Crystal & Space group & System & Functional & Remark & Electron affinity (EA) [eV] & experimental value \\
\hline
In2SSe & - & sheet & PBE & doubtful & 4.72 & - \\
gallium(II) sulfide (GaS) & R-3m, rhombohedral & atomically thin sheet, 2 layers & rVV10 & - & 4.42 & - \\
Ge7Si & C2/m, monoclinic & (001)-oriented surface, 8.0 Å film, hydrogen-capped & PBE & - & 3.09 & - \\
Sb4S3SeTe2 & Pm, monoclinic & atomically thin sheet, 2 layers & LDA & doubtful & 4.73 & - \\
Ga2Al2SiO8 & C2/m, monoclinic & (001)-oriented surface, 7.5 Å film & r2SCAN+D4 & - & 4.61 & - \\
In3Al2P4Sb & Cm & (010) surface, 6.2 Å film & SCAN & - & 4.73 & - \\
GeSc2S4 & I-4m2, tetragonal & (100)-oriented surface, 5.2 Å film & PBEsol & - & 4.07 & - \\
Cs5Sr2Sb3 & I4/mmm & (100) surface, 11.7 Å film & AM05 & - & 0.88 & - \\
MgSn2GeO4 & Pm, monoclinic & atomically thin sheet, 1 layer & rVV10 & doubtful & 2.34 & - \\
cadmium arsenide (CdAs) & Pbca, orthorhombic & (001)-oriented surface, 8.2 Å film & PBE & - & 3.86 & - \\
wolframite-type scandium tantalate & P2/c, monoclinic & (010)-oriented surface, 11.4 Å film & PBE & - & 2.97 & - \\
Ga2Al2P3As & Cm, monoclinic & (010)-oriented surface, 7.9 Å film & PBEsol & - & 4.16 & - \\
rhombohedral lanthanum oxyfluoride & - & (0001)-oriented surface, 13.4 Å film & PW91 & - & 1.58 & - \\
lithium calcium silicate (Li2CaSiO4) & I-42m, tetragonal & (100)-oriented surface, 12.6 Å film & LDA & doubtful: the cell may not be fully relaxed & 3.29 & - \\
rucklidgeite (PbBi2Te4) & R-3m, rhombohedral & atomically thin sheet, 1 layer & HSE06 & - & 4.30 & - \\
SnSiO4 & Cmmm & (010) surface, 12.9 Å film & PBEsol & - & 5.82 & - \\
B1 rubidium bromide & - & (001)-oriented surface, 6.8 Å film & PBE & - & 1.60 & - \\
magnesium sulfide (MgS) & P63mc, hexagonal & (10-10)-oriented surface, 6.9 Å film & PBE0@PBE & - & 2.52 & - \\
gamma-GaSe & R3m & sheet, 1 layer & rev-vdW-DF2 & - & 4.12 & GaSe (phase not stated): electron affinity 3.35 eV \\
MgZn4S4Se & R3m, rhombohedral & (11-20)-oriented surface, 5.9 Å film & PBE & - & 3.52 & - \\
Ca2SrPBi & - & (110) slab, about 9 Å thick (on the ordered crystal's own axes), with Sb for the outermost Bi & PBE & - & 3.22 & - \\
cubic boron nitride & - & (110)-oriented surface, 8.9 Å film & PBEsol & - & 4.47 & BN (cubic, F-43m): electron affinity -0.3 eV \\
zinc-blende gallium arsenide & F-43m, cubic & (110)-oriented surface, 14.1 Å film & RPBE & - & 3.98 & electron affinity 4.07 eV (single crystal, (110) face, photoelectric threshold minus gap) \\
Ga3Al2P4As & R3m, rhombohedral & (11-20)-oriented surface, 3.9 Å film & PBE & - & 3.72 & - \\
3C-silicon carbide & - & (110)-oriented surface, 6.2 Å film, hydrogen-capped & WC & - & 2.77 & - \\
In6Te3SeS2 & - & atomically thin sheet & HSE06@PBE & doubtful & 3.96 & - \\
tungstenite (tungsten disulfide) & P63/mmc, hexagonal & atomically thin sheet, 2 layers & HSE06@PBE & - & 3.54 & WS2 (R3m): electron affinity 3.62 eV (film, 1 layer, inverse photoemission with UPS) \\
Ga2AlAs2Sb & P3m1, trigonal & (11-20)-oriented surface, 8.3 Å film & r²SCAN & - & 3.97 & - \\
CdPb2Br6 & - & sheet & PBEsol & - & 3.89 & - \\
silica (SiO2) & - & (0001) slab, about 7 Å thick, with Se for the outermost O & PBEsol & - & 4.12 & - \\
BiSbI6 & R3 & sheet, 2 layers & PBE+D3 & - & 3.93 & - \\
zinc telluride (ZnTe) & F-43m, cubic & (110)-oriented surface, 19.3 Å film & PBE & - & 3.45 & ZnTe (F-43m): electron affinity 3.53 eV \\